Zr3SSe3Te2 (space group P3m1, no. 156)
functional: LDA+SOC
calculated energy gap: 0.00 eV

CoPt5Zn4 (space group P4/mmm), +1% biaxial strain in the (001) plane
functional: DFT (r2SCAN)
calculated energy gap: 0.00 eV

Li5MnPt6 (space group Immm, no. 71)
functional: DFT (PBEsol)
remark: not the ground state
calculated energy gap: 0.00 eV

NbZr3Se5Te3 (space group P3m1, no. 156), using the NbMo3Se5Te3 cell parameters
functional: rVV10
calculated energy gap: 0.00 eV

NpNi2Si2 (space group I4/mmm, no. 139)
functional: HSE12
remark: not the ground state
calculated energy gap: 0.00 eV

AlBrI2 (space group P-1), at 8 GPa
functional: HSE06+D3
calculated energy gap: 1.53 eV

Pt2VS6 (space group C2/m, no. 12)
functional: r2SCAN-L
calculated energy gap: 0.00 eV

TiSi (space group Cmmm, no. 65)
functional: WC
calculated energy gap: 0.00 eV
experimental value: TiSi (Pnma): band gap 0 eV (metallic, no gap)

PbCdF4 (space group P4/mmm, no. 123)
functional: DFT (r2SCAN)
calculated energy gap: 3.57 eV

Sn3Si5C8 (space group P3m1, no. 156), at a pressure of 1 GPa
functional: hybrid DFT (HSE06)
calculated energy gap: 0.00 eV

MgZn3S3Te (space group P3m1)
functional: hybrid DFT (HSE06)
calculated energy gap: 1.33 eV

TiZrO4 (space group C2/m, no. 12), uniaxially strained by +1.5% along [001]
functional: hybrid DFT (HSE06)
calculated energy gap: 4.71 eV
experimental value: unstrained TiZrO4 (alloy, Pbcn): band gap 3.65 eV (diffuse reflectance at room temperature)

SrPdAs2O6 (space group R3m)
functional: hybrid DFT (HSE06)
calculated energy gap: 2.17 eV

Sr2CuZn2Sb3 (space group P63/mmc, no. 194)
functional: GAM
calculated energy gap: 0.00 eV

Pb2Zn2SeTe3 (space group P-4m2, no. 115)
functional: r2SCANh
calculated energy gap: 0.65 eV

MgPt4Ga3 (space group R-3m, no. 166), at a pressure of 8 GPa
functional: hybrid DFT (HSE06)
calculated energy gap: 0.00 eV

Ag3AsO4 (space group P-43n), at 2 GPa
functional: DFT (r2SCAN)
calculated energy gap: 0.00 eV
experimental value: Ag3AsO4 (P-43n) at ambient pressure: band gap 1.6 eV (powder)

Hg3ZnTe4 (space group R3m)
functional: HSE12
calculated energy gap: 0.61 eV

KYbSe2 (space group P63/mmc)
functional: hybrid DFT (HSE06)
remark: 4f levels left out
calculated energy gap: 2.88 eV

Zr2VS2Se4 (space group P3m1, no. 156)
functional: rev-vdW-DF2
calculated energy gap: 0.00 eV

Ag2HfTeO6 (space group Fm-3m)
functional: QSGW
calculated energy gap: 4.23 eV

AgCu3S2 (space group R-3m, no. 166), using the NaCu3S2 cell parameters
functional: hybrid DFT (HSE06)
calculated energy gap: 0.00 eV

InAl5As3P3 (space group P3m1), -1.5% uniaxial strain along [11-20]
functional: B3LYP
calculated energy gap: 1.77 eV

V2MoS8 (space group Cmm2, no. 35), at a pressure of 1.5 GPa
functional: OFR2
calculated energy gap: 0.00 eV